Simulation summary

1. As₂BaNa₄ (R3̄m): DFT-r2SCAN (remark: doubtful) relative permittivity ε_r (electronic contribution, averaged over directions) 7.559, long-wavelength refractive index n_∞ averaged over polarisation directions 2.749
2. AsCsHK (P3m1): BEEF-vdW effective mass of electrons 0.25 m_0
3. VPt2Al (Fm-3m): PET-OMat-S (machine-learned potential) lowest ω_opt(Γ) (< 0 if imaginary) -27.66 1/cm
4. Cd₅MgSTe₅ (P3m1): TM theoretical minimum direct band gap 0.700 eV
5. MoSSe (Cm), +2.25% biaxial strain in the (100) plane: CHGNet 0.3.0+D3(BJ) (machine-learned potential) lowest ω_opt(Γ) (< 0 if imaginary) 97.39 1/cm
6. AlCo₂Ge₂ (P3̄m1), +1% biaxial strain in the (0001) plane: vdW-DF2 theoretical E_gap 0.00 eV
7. Al₃AsPSb (C222), -1% uniaxial strain along [010]: GW (G0W0@r²SCAN) theoretical minimum direct band gap 1.800 eV
8. scandium(III) oxide (R3̄): PET-OMAD-S (machine-learned potential) directionally averaged lattice thermal conductivity κ_L at 300 K 10.08 W/m·K, lattice thermal conductivity perpendicular to the c axis at 300 K 11.69 W/m·K, c-axis component of the lattice thermal conductivity tensor at 300 K 6.878 W/m·K, mean phonon thermal conductivity κ_ph at 300 K, excluding phonon-isotope scattering 10.09 W/m·K; vs experiment: Sc2O3 (Ia-3): thermal conductivity 18 W/(m K) (295 K), thermal conductivity 18 W/(m K) (single crystal, undoped); Sc2O3 (bixbyite, Ia-3): thermal conductivity 17 W/(m K) (298 K)
9. VNi5 (Cmmm): DFT-PBEsol compression modulus 238 GPa
10. HgNiRhSc (F4̄3m): HSEsol average DOS within approximately ±0.2 eV of the Fermi level 0.487 states/eV per atom, mean Fermi speed 3.930 10⁵ m/s
11. potassium tetrafluoroaurate(III) (I4/mcm): DFT-PBEsol lowest ω_opt(Γ) (< 0 if imaginary) 48.26 1/cm
12. Hg₅SSeTe₃ (Cm): DFT-PBEsol shear modulus (VRH average) 14.23 GPa, VRH Young's modulus 38.67 GPa, frequency of the highest optical mode at Γ in the computed cell 235.8 1/cm, Poisson's ratio (Voigt–Reuss–Hill average) 0.359, isotropic aggregate V_P 2.851 km/s, v_t (polycrystal) 1.338 km/s
13. TaNb3S8 (C2/m): HSE06+D3(BJ) compression modulus 60 GPa
14. GaGeZr₆ (P6̄m2): N12 (remark: doubtful) average DOS within approximately ±0.2 eV of the Fermi level 0.648 states/eV per atom
15. C₅HfMo₂Si₂ (P3m1): MACE-MPA-0 (machine-learned potential) average volume per atom 12.6 Å3/atom
16. CoHf₂IrLa (Cmcm): BLYP theoretical E_gap 0.00 eV
17. BiHf₄Ir₄Sb₃ (P4̄3m): DFT-r2SCAN directional harmonic mean hole mass ⟨1/m_h*⟩⁻¹ 0.237 m_0, ΔE_mix vs. F4̄3m HfIrSb and F4̄3m HfIrBi 2.271 meV per atom
18. CdMgSTe (P3m1), -0.5% uniaxial strain along [0001]: PET-OMat-S+D3(BJ) (machine-learned potential) lowest ω_opt(Γ) (< 0 if imaginary) 33.33 1/cm
19. CuNi₂Pt₃ (P4/mmm): DFT-PBEsol average DOS within approximately ±0.2 eV of the Fermi level 1.287 states/eV per atom, spin polarisation in the vicinity of the Fermi level -37.49 %, shear modulus (VRH average) 93.94 GPa, VRH Young's modulus 249.6 GPa, elastic stiffness coefficient c11 395.2 GPa, elastic stiffness coefficient c12 156.1 GPa
20. S₂Te₂TiW (P6̄m2): r²SCAN+rVV10 average volume per atom 22.3 Å3/atom
21. AgCd₂GaS₃Se (Cm): DFT-r2SCAN ε(0) 9.5
22. BrCl₃Li₃Na (Pm3̄m): LDA (VWN) directional harmonic mean hole mass ⟨1/m_h*⟩⁻¹ 1.073 m_0
23. Al₂BGaN₄ (P3m1): DFT-HSE06 theoretical E_gap 4.89 eV
24. GeSSnTe (R3m): GW (G0W0@HSE06) (remark: doubtful: the gap is so narrow that the bands may be crossed or inverted) theoretical minimum direct band gap 0.153 eV
25. CuTe₂Ti₆ (P6̄2m): PET-OMAD-S (machine-learned potential) E_form -0.43 eV/atom
26. BiSc₂Te (C2/m): r²SCAN+D3(BJ)-ATM average volume per atom 25.9 Å3/atom
27. Nb3WCN2 (Imm2): DFT-r2SCAN λ_e-ph 0.866, electron mean free path (EMFP) at 300 K 3.120 nm
28. MnPtTe₄ (P2/m): HSE12s (remark: not the ground state) theoretical E_gap 0.00 eV
29. AsFS₃Se₂ (P1): HISS theoretical minimum direct band gap 2.208 eV
30. IrMoO₆Ru (P3m1), -0.5% biaxial strain in the (0001) plane: DFT-r2SCAN theoretical E_gap 0.00 eV
31. N₂Si (Pa3̄), +2% uniaxial strain along [111]: DFT-r2SCAN ε(0) 11.0
32. Pt7Ni (Fm-3m), -1% biaxial strain in the (001) plane: r²SCAN+rVV10 average volume per atom 14.6 Å3/atom